Computed values

| Compound | Space group | Case | Functional | Remark | Result | observed |
|---|---|---|---|---|---|---|
| Al$_2$WO$_6$ | Pbcn | - | r²SCAN+U | - | G 133 GPa; tensile modulus 336 GPa | - |
| LiCu$_2$PS$_4$ | I$\bar{4}$2m | - | hybrid DFT (HSE06) | - | calculated band gap 2.95 eV | - |
| Ca$_3$FeAlSi$_3$O$_{12}$ | Ia$\bar{3}$ | - | r²SCAN+U | - | maximum local moment m$_{max}$ 4.05 μ_B; saturation magnetization 0.00 T; min(E$_{non}$-FM) − E$_{FM}$ -5 meV per magnetic atom | - |
| Ti$_8$GaC$_4$ | I4/m | - | DFT (r2SCAN) | - | formation energy -0.76 eV per atom | - |
| Zn$_3$GeAs$_2$S$_2$ | P$\bar{4}$m2 | (1 0 1)-oriented surface | DFT (r2SCAN) | may be polar | surface energy σ 0.74 J/m² | - |
| Cs2GaTaSe5 | C2 | - | r²SCAN+rVV10 | - | calculated band gap 0.35 eV | - |
| Hf$_5$TiC$_6$ | C2/m | - | DFT (r2SCAN) | - | G 191 GPa; tensile modulus 455 GPa | - |
| Mn$_2$FeN$_3$ | I4/mmm | (0 0 1)-oriented surface | DFT (r2SCAN) | - | surface energy σ 1.08 J/m² | - |
| Pt | Fm-3m | - | DFT (r2SCAN) | - | ρ 21.18 g/cm³; cohesive energy (E$_{coh}$) 5.68 eV per atom; density of states at the Fermi level 1.916 per eV per atom | density 21.44 g/cm³ (293 K, X-ray), cohesive energy 5.87 eV per atom (heat of atomization at 298 K) |
| AgGa$_{11}$O$_{12}$F$_{12}$ | C2 | - | hybrid DFT (HSE06) | - | calculated smallest valence-to-conduction band separation at the same k-point 2.42 eV | - |
| CsAlTe$_2$ | C2/c | - | r²SCAN+rVV10 | - | ρ 4.31 g/cm³; formation energy with respect to competing phases -94 meV atom⁻¹; cohesive energy (E$_{coh}$) 3.38 eV per atom | - |
| monoclinic NiP$_2$ | - | - | r²SCAN+rVV10 | - | cell volume per atom 14.5 Å³/atom | volume 14.59 Å³/atom (diffraction) |
| CoNi$_2$Se | P4/nmm | - | DFT (r2SCAN) | the magnetic order is undecided | maximum local moment m$_{max}$ 2.02 μ_B; saturation magnetization 0.62 T; absolute value of the spin polarization at E$_F$ 6 %; min(E$_{non}$-FM) − E$_{FM}$ 1 meV per magnetic atom | - |
| LiGdHg7Cd7Te8Se8 | P1 | - | HSEsol | - | calculated band gap 0.66 eV | - |
| Cs$_2$BaZn$_4$Ga$_4$Sb$_8$O$_{32}$ | P$\bar{4}$ | - | DFT (r2SCAN) | - | formation energy -1.79 eV per atom | - |
| hcp Gd | P63/mmc | - | DFT (r2SCAN) | - | formation energy 0.00 eV per atom | - |